Computed values

compound & symmetry & case & experiment & functional & remark & result \\
\hline
Y$_{6}$WO$_{12}$ & R$\bar{3}$, #148 & +1.2% uniaxial strain along [0001] & - & DFT-r2SCAN & - & wavenumber of the lowest-lying optical phonon at the Brillouin zone centre (negative if imaginary) 113.2 cm⁻¹ \\
MgLa$_{2}$SiO$_{6}$ & C2/m, #12 & - & - & DFT-PBEsol & - & conduction-band effective mass 0.71 mₑ \\
27R-SiC & - & -1% uniaxial strain along [0001] & unstrained SiC (F-43m): electronic permittivity = 6.52; unstrained SiC (phase not stated): refractive index = 2.7 (at 488 nm, 298 K); unstrained SiC (α (4H or 6H)): size of the birefringence = 0.043 (single crystal, at 589 nm) & DFT-PBEsol & - & wavenumber of the lowest-lying optical phonon at the Brillouin zone centre (negative if imaginary) 98.85 cm⁻¹; direction-averaged optical dielectric constant 7.169; n$_{avg}$ (long-wavelength limit, mean over directions) 2.677; n$_{e}$ − n$_{o}$ 0.041 \\
CoNi$_{2}$Ag & R$\bar{3}$m, #166 & - & - & DFT-PBEsol & - & formation energy 0.20 eV per atom \\
PbMgZn$_{2}$Se$_{2}$Te$_{2}$ & Cm, #8 & - & - & PET-OMat-S (machine-learned potential) & - & bulk elastic modulus 32 GPa \\
monoclinic CoAs$_{2}$ & - & - & band gap = 0.35 eV (thermal gap, approximate) & DFT-HSE06 & - & calculated minimum vertical band gap 0.383 eV \\
CdPb$_{3}$Se$_{4}$ & Pm$\bar{3}$m, #221 & - & - & DFT-r2SCAN & - & calculated E$_{g}$ 0.00 eV \\
ordered Hf$_{1.5}$Zr$_{0.5}$In & P$\bar{3}$m1, #164 & - & - & DFT-HSE06 & - & bulk elastic modulus 110 GPa \\
NbNiCo$_{4}$ & F$\bar{4}$3m, #216 & on the lattice of NbIrCo4 & - & DFT-r2SCAN & without LO-TO splitting & highest Γ-point phonon frequency 365 cm⁻¹ \\
YCd$_{2}$AsO$_{6}$ & R3, #146 & - & - & DFT (LDA) & - & V/N 11.8 Å3/atom \\
GeSi2 & I-4m2 & -2% biaxial strain in the (001) plane & - & Tersoff (force field) & - & V/N 20.4 Å3/atom \\
RbSbO$_{2}$ & C2/c, #15 & - & - & MACE-MPA-0+D3(BJ) (machine-learned potential) & - & V/N 20.9 Å3/atom \\